MgCdZnO3 (P3m1), +0.75% uniaxial strain along [1-100]
functional: PBE0
calculated Eg^dir: 3.203 eV

monoclinic GaAlO3, [010] axis strained uniaxially by -3%
functional: PBE
conduction-band effective mass: 0.31 m₀

InCu7O4 (C2/m)
functional: PBEsol
lattice parameter along the a axis: 6.309 Å
b lattice parameter: 5.919 Å
c-axis length: 9.128 Å
crystallographic density Dx: 6.189 g/cm3
average distance from each atom to its closest neighbor: 1.881 Å
angle between the a and c axes of the conventional cell: 101.0 °

alpha-WSnO4, ε_biax = -1.2% in the (010) plane
functional: CHGNet 0.3.0 (machine-learned potential)
atomic volume: 14.2 A^3/atom
measured: unstrained WSnO4 (Pnna): volume 13.65 Å³/atom (diffraction)

ScSbO4 (Cmmm), [001], [010] shear strain component = +3.6%
functional: LDA
hole conductivity effective mass (directional harmonic mean): 1.680 m₀

SnZn2S3 (P3m1)
functional: MACE-MPA-0 (machine-learned potential)
atomic volume: 23.7 A^3/atom

LaAl2N3 (P-3m1)
functional: PBEsol
calculated bandgap: 0.00 eV

ZnAl2CGe (P3m1)
functional: PBEsol
near-Fermi-level density of states (DOS, window half-width ≈ 0.2 eV): 0.404 states/eV per atom

ScAlO3 (R3c)
functional: RPBE
second-order elastic constant C13: 81.58 GPa
second-order elastic constant C33: 242.4 GPa
second-order elastic constant C44: 95.50 GPa
ν (Hill average): 0.257
isotropic aggregate VP: 8.768 km/s
transverse sound velocity vt of the polycrystalline aggregate: 5.018 km/s
measured: ScAlO3 (Pnma): longitudinal speed of sound 9.25 km/s (polycrystal, bulk density 4.15 g/cm3); ScAlO3 (perovskite, Pnma): transverse speed of sound 5.72 km/s (isotropic aggregate value)

ThCr2Si2-type LaCo2Si2 (I4/mmm)
functional: PBEsol
lattice parameter along the a axis: 3.929 Å
c-axis length: 10.08 Å
crystallographic density Dx: 6.677 g/cm3
average distance from each atom to its closest neighbor: 2.436 Å
measured: a = 4.018, c = 10.08 Å (diffraction)

Cu5S3Se2 (R3m)
functional: optB88-vdW
near-Fermi-level density of states (DOS, window half-width ≈ 0.2 eV): 0.876 states/eV per atom

ordered W0.875Mo0.125 (P-4m2), [110] axis strained uniaxially by +1.5%
functional: EAM (force field)
atomic volume: 16.7 A^3/atom

LaIn3 (Pm-3m)
functional: PBE
atomic volume: 27.7 A^3/atom

Co5PdNi (Cm), ε_biax = +1% in the (001) plane
functional: PBE
maximum first-shell Pd–neighbour separation r_max: 2.614 Å
ε⊥ (normal to the (001) plane): -1.097 %

IrCoNiAl3 (P3m1)
functional: PET-OMat-S (machine-learned potential)
bulk elastic modulus: 178 GPa

CuCo3 (P-6m2), at 20 GPa
functional: PBEsol
atomic volume: 9.8 A^3/atom